Calculated properties

Within HSE06, zinc monoxide (-2% (10$\bar{1}$0) biaxial strain) is found to have an atomic volume of 12 Å³ per atom. Measurements on unstrained ZnO (P63mc) find a volume of 11.80 Å³/atom (diffraction).
Within PBEsol, Al2O3 (Cmc21) (+2% biaxial strain in the (001) plane) is found to have an atomic volume of 14 Å³ per atom. Measurements on unstrained Al2O3 (R-3c) find a volume of 8.50 Å³/atom (diffraction).
tetragonal aluminium monoxycarbide (P$\bar{4}$m2) was studied in PBEsol, where its atomic volume equals 11 Å³ per atom.
chalcopyrite beryllium silicon nitride (I$\bar{4}$2d) (at 7.5 gigapascals) was studied in PET-OMat-S (machine-learned potential), where its atomic volume equals 8 Å³ per atom. In experiments on BeSiN2 (Pna21) at ambient pressure, the volume is 8.36 Å³/atom (diffraction).
tetragonal PtIr$_5$ (P4/mmm) was studied in r2SCAN, where its atomic volume equals 14 Å³ per atom.
orthorhombic Cu$_2$CdO$_3$ (Pmmn) was studied in PBEsol, where its atomic volume equals 12 Å³ per atom.
tetragonal ordered HgS$_{0.75}$Te$_{0.25}$ (P$\bar{4}$m2) was studied in vdW-DF2, where its atomic volume equals 32 Å³ per atom.
rhombohedral HfNbCN (R3m) was studied in LDA, where its atomic volume equals 11 Å³ per atom.
Within r2SCAN, potassium zinc sulfide (K2ZnS2) (Ibam) is found to have an atomic volume of 26 Å³ per atom.
cubic ordered In$_{0.25}$Al$_{0.75}$Sb (P$\bar{4}$3m) (at 2 gigapascals) was studied in r2SCAN, where its atomic volume equals 30 Å³ per atom.
hexagonal BiAlCaO (P6$_3$mc) was studied in PBEsol, where its atomic volume equals 22 Å³ per atom.
orthorhombic AlLu$_2$Si$_2$ (Immm) was studied in r²SCAN+SOC, where its atomic volume equals 19 Å³ per atom. As measured, it has a volume of 19.07 Å³/atom (diffraction).
trigonal Pd$_2$LaCaAs$_2$ (P$\bar{3}$m1) was studied in r²SCAN+SOC, where its atomic volume equals 22 Å³ per atom.
Within AM05, trigonal TiAgNaF$_6$ (P312) is found to have an atomic volume of 15 Å³ per atom.
Within PBEsol, Ba2CdWO6 (I4/m) (at 4 GPa) is found to have an atomic volume of 14 Å³ per atom.
trigonal SrNa$_2$O$_2$ (P$\bar{3}$m1) was studied in SevenNet-0 (machine-learned potential), where its atomic volume equals 16 Å³ per atom.